- zinc-blende GaAs (F-43m): PET-MAD-S 1.6 (machine-learned potential) polycrystalline longitudinal sound velocity 4.713 km/s, transverse elastic wave velocity in the polycrystal 2.777 km/s, elastic-constant Debye temperature T<sub>D</sub> 323.0 K [measured: longitudinal speed of sound 5.24 km/s, transverse speed of sound 3.35 km/s (300 K), Debye temperature 347 K (calorimetric, heat capacity from 1 to 30 K)]
- cubic NaTh<sub>3</sub> (No. 221), Zr incorporated on the Na sublattice, 1 in every 8 substituted: GGA-PBEsol (remark: doubtful) substitutional energy -1.3 eV